Calculated properties

formula & symmetry & system & theory & remark & electron affinity χ [eV] & experiment \\
\hline
In5Cl3I2 & C2/m & (010) surface, 7.2 Å film & EV93 & doubtful: the cell's symmetry or starting geometry may have kept it from a lower structure & 3.2 & - \\
Si$_2$Se & - & S-on-Se substitution ($\mathrm{S_{Se}}$) in a sheet, 1 in every 16 substituted & HISS & - & 4.5 & - \\
rhombohedral MgTiN$_2$ & R$\bar{3}$m, rhombohedral & (11$\bar{2}$0) face, thickness t = 10.5 Å & r²SCAN+D3(BJ)-ATM & - & 3.3 & - \\
CsAgBr$_2$ & - & thin film exposing the (100) face, film thickness ~10 Å & LDA & - & 3.6 & - \\
InSb3STe5 & Cm & sheet, 1 layer & r²SCAN+D4 & doubtful & 4.6 & - \\
rhombohedral InGa$_2$B$_2$Sb$_5$ & R3m, rhombohedral & (11$\bar{2}$0) face, thickness t = 4.1 Å & HSE06 & - & 3.8 & - \\
ilmenite-type ZnSnO$_3$ & R$\bar{3}$, rhombohedral & (10$\bar{1}$1) face, thickness t = 4.4 Å & vdW-DF-C09 & - & 4.9 & - \\
tetragonal HfGeO$_4$ & P$\bar{4}$2$_1$m, tetragonal & (100) face, thickness t = 6.9 Å & rSCAN & - & 4.1 & - \\
rhombohedral CdS & R3m, rhombohedral & (11$\bar{2}$0) face, thickness t = 4.1 Å & LDA & - & 4.0 & CdS (P63mc): electron affinity = 4.8 eV (single crystal, photoemission) \\
CaPtAs & Pmc21 & (110) surface, 11.7 Å film & HISS & - & 3.5 & - \\
FrRb2Br3 & P-3m1 & (10-10) surface, 17.1 Å film & HSE06 & - & 1.6 & - \\
rhombohedral BeZn$_3$Se$_4$ & R3m, rhombohedral & (11$\bar{2}$0) face, thickness t = 3.9 Å & HISS & - & 2.8 & - \\
tetragonal Rb$_5$Cl$_4$I & I4/mmm, tetragonal & (110) face, thickness t = 10.1 Å & HSE06 & - & 1.1 & - \\
Ba4PbAt4 & C2/m & (110) surface, 9.6 Å film & TM & - & 2.5 & - \\
rhombohedral Rb$_2$K$_2$BeAs$_2$ & R$\bar{3}$m, rhombohedral & (11$\bar{2}$0) face, thickness t = 5.7 Å & r2SCAN & - & 1.1 & - \\
monoclinic Na$_2$TlAs & P2$_1$/m, monoclinic & (010) face, thickness t = 9.1 Å & optPBE-vdW & - & 3.2 & - \\
rhombohedral MgSc$_2$MnO$_6$ & R$\bar{3}$, rhombohedral & (11$\bar{2}$0) face, thickness t = 10.5 Å & r2SCAN & - & 4.3 & - \\
tetragonal RbMgBi & P4/nmm, tetragonal & (100) face, thickness t = 9.9 Å & PBEsol & - & 2.8 & - \\
tetragonal Sr$_2$MgRhO$_6$ & I4/m, tetragonal & (100) face, thickness t = 11.0 Å & HSE06 & not the ground state; doubtful & 4.9 & - \\
orthorhombic CrSbS$_3$ & Pnma, orthorhombic & (001) face, thickness t = 6.3 Å & HSE12 & - & 3.5 & - \\
CaMgO$_2$ & - & thin film exposing the (010) face, approx. thickness 9 Å, Cu instead of the outermost Mg & HSE06 & - & 2.1 & - \\
tetragonal Pb$_3$Sn$_2$S$_4$Se & I4mm, tetragonal & (110) face, thickness t = 11.7 Å & BEEF-vdW & - & 3.3 & - \\
CsCdAs & - & thin film exposing the (100) face, with a thickness of about 9 Å, orientation given in the ordered crystal's own axes & HSE06 & - & 2.2 & - \\
CaScAuTe3 & P21/m & (001) surface, 9.6 Å film & PBEsol & - & 4.3 & - \\